formula, symmetry, functional, volume per atom [Å^3/atom], measured
AuRbO2, P21/m, HSE06, 22.2, AuRbO2 (Cmcm): volume = 20.89 Å³/atom (diffraction)
scandium dioxide, C2/m, GAM, 11.0, -